Within r2SCAN, BaBi2O6 in P-31m is found to have a ΔH_f of -1.49 eV per atom.
Be3HfMn2 in P6/mmm was studied in r2SCAN, where its magnetic moment per atom equals 0.00 Bohr magnetons per atom.
Within r2SCAN+rVV10, iodine(III) fluoride (IF3) in Pnma is found to have a magnetic moment per atom of 0.00 Bohr magnetons per atom.
Within r2SCAN, Al2FeRh in I4/mmm is found to have a mass density of 6.81 g cm⁻³, a formation energy with respect to competing phases of 30 meV per atom, a cohesive energy of the solid of 5.00 eV per atom and an electronic DOS g(E_F) of 0.23 per eV per atom.
Ge2Po5Sb2 in P-3m1 was studied in r2SCAN+D4, where its ΔH_f equals 0.03 eV per atom.
Be3NiO in P-4m2 was studied in PBEsol, where its magnetic moment per atom equals 0.00 Bohr magnetons per atom.
Fe4MgO5 in C2/m was studied in r2SCAN+U, where its maximum atomic magnetic moment μ_max equals 3.41 μB, its μ_0M equals 0.00 T and its ferromagnetic stabilization energy relative to the lowest competing magnetic order equals -37 meV per magnetic atom.
Within r2SCAN+U+rVV10, BiCo2GaO5 in Pbca is found to have a theoretical E_g^dir of 1.84 eV.
In experiments on BeO (P42/mnm), the volume is 6.97 Å³/atom (diffraction). β-beryllium monoxide (treated as non-magnetic) was studied in r2SCAN, where its cell volume per atom equals 7.1 Å³ per atom.
Within r2SCAN, CoFe3Sc2 in P63/mmc is found to have a maximum atomic magnetic moment μ_max of 2.64 μB, a μ_0M of 0.92 T, a magnitude of the spin polarisation P at the Fermi energy of 7 % and a ferromagnetic stabilization energy relative to the lowest competing magnetic order of 147 meV per magnetic atom.
Within r2SCAN, the (100) surface of Y2CrNiSi4 in Pmmn is found to have an electron work function of 4.18 eV.
Within r2SCAN, O2P2Sr5 in Pnma is found to have a mass density of 3.96 g cm⁻³, a formation energy with respect to competing phases of 86 meV per atom and a cohesive energy of the solid of 4.34 eV per atom.
Within r2SCAN, the (111) MnRu2Ti surface in Fm-3m is found to have a surface energy γ of 2.82 J m⁻².
Mg2Ti(CN2)N2 in C2/m was studied in r2SCAN+rVV10, where its mass density equals 3.43 g cm⁻³, its formation energy with respect to competing phases equals 30 meV per atom and its cohesive energy of the solid equals 5.61 eV per atom.
Within r2SCAN+U, O6TiW2 in Cmmm is found to have a cell volume per atom of 11.8 Å³ per atom.
Within r2SCAN+rVV10, the (114) surface of Cs2SrCdI6 in I4/m is found to have a surface energy γ of 0.26 J m⁻².
Within r2SCAN+rVV10, IrPdS5Zn2 in P-1 is found to have a magnetic moment per atom of 0.00 Bohr magnetons per atom.
A (010) slab of bismuth antimonide (BiSb) in Pmma was studied in r2SCAN+D4, where its surface energy γ equals 0.33 J m⁻².
Within r2SCAN+rVV10, MgSc2Te6W in P1 is found to have a ΔH_f of -0.92 eV per atom.
Within r2SCAN, RuTcO4 in P21 is found to have a ΔH_f of -1.42 eV per atom.
Within r2SCAN+rVV10, Hf2O7W in P-1 is found to have a mass density of 8.90 g cm⁻³, a formation energy with respect to competing phases of 41 meV per atom and a cohesive energy of the solid of 7.38 eV per atom.
Within r2SCAN, O6ReSi2 in P-31m is found to have a ΔH_f of -2.38 eV per atom.
Within PBEsol, MnNTi3Zn2 in Fd-3m is found to have a ΔH_f of -0.68 eV per atom.
Ca3Ge4Ru4 in I-43m was studied in r2SCAN, where its ΔH_f equals -0.56 eV per atom.